Calculated properties

## In$_{2}$SnF$_{6}$ in Fm$\bar{3}$m
r²SCAN results
hole mass (harmonic mean over directions): 2.011 m_e

## Cd$_{4}$HgS$_{4}$Te in Cm
PBEsol results
remark: doubtful: the gap is so narrow that the bands may be crossed or inverted
calculated band gap: 0.1 eV

## NbW in Amm2, -0.8% axial strain in the [001] direction
r²SCAN results
lattice constant a: 3.220 Å
lattice constant b: 4.592 Å
lattice constant c: 13.63 Å
density: 13.68 g/cm³
mean distance to the nearest neighbour: 2.749 Å
shortest distance from Nb to its first shell of neighbours: 2.745 Å

## Nb$_{5}$Ni in Cmmm, +2% uniaxial deformation along [001], cell otherwise fixed
SOGGA results
density of states within about 0.2 eV of the Fermi level: 1.051 states/eV per atom

## CdBi$_{2}$S$_{4}$ in R$\bar{3}$m, +0.75% axial strain in the [1$\bar{1}$00] direction
r²SCAN+D3(BJ) results
calculated smallest direct gap: 1.214 eV

## CoPd in R-3m
PBEsol results
density of states within about 0.2 eV of the Fermi level: 1.098 states/eV per atom
mean Fermi velocity: 3.560 10⁵ m/s
spin polarisation near the Fermi level: -73.78 %
largest spin moment on one atom: 1.882 μB
magnetocrystalline anisotropy (positive for an easy axis): 0.151 meV/atom
magnetocrystalline anisotropy per volume (positive for an easy axis): 1.900 MJ/m³
measured: CoPd (alloy, Fm-3m): ordered moment 2 μB (for Co, neutron diffuse scattering)

## Nb$_{5}$MoRu$_{4}$ in P4/mmm
HSE06 results
density of states within about 0.2 eV of the Fermi level: 0.591 states/eV per atom

## TaNbN$_{2}$ in Imm2
PBEsol results
density of states within about 0.2 eV of the Fermi level: 0.082 states/eV per atom

## TaZn$_{3}$ in I4/mmm
PBEsol results
elastic constant C33: 175.0 GPa
elastic constant C44: 61.50 GPa
Poisson's ratio (Hill average): 0.319
longitudinal speed of sound in a polycrystal: 4.504 km/s
transverse speed of sound in a polycrystal: 2.321 km/s
elastic Debye temperature: 316.1 K

## ZnAl$_{2}$HfN$_{4}$ in I$\bar{4}$2m
PBEsol results
density: 6.226 g/cm³
mean distance to the nearest neighbour: 1.942 Å
lattice constant a: 4.492 Å
lattice constant c: 9.357 Å
mean distance from the Hf site to its 4 nearest neighbours: 2.037 Å

## Rb$_{2}$TlPO$_{4}$ in Imm2, in the K$_{2}$TlPO$_{4}$ lattice
RS-DDH results
calculated band gap: 6.3 eV

## YPd$_{5}$S in P4/mmm
HSE06 results
calculated band gap: 0.0 eV

## Ag$_{2}$HgSiSe$_{3}$Te in Cm, ε$_{biax}$ = +1.5% in the (010) plane
r²SCAN results
energy relative to the unstrained cell: 2.695 meV/atom
mean in-plane stress, positive in tension: 1.077 GPa

## LiCa5Hg5Sn in Imm2
r²SCAN results
density of states within about 0.4 eV of the Fermi level: 0.474 states/eV per atom

## BaAg$_{2}$MnTe$_{4}$ in I222
MS1 results
remark: doubtful: it includes the strain energy of another functional's geometry
formation energy: -0.5 eV per atom

## Sc$_{6}$Sn$_{2}$S in P$\bar{3}$m1
r²SCAN results
density of states within about 0.2 eV of the Fermi level: 0.931 states/eV per atom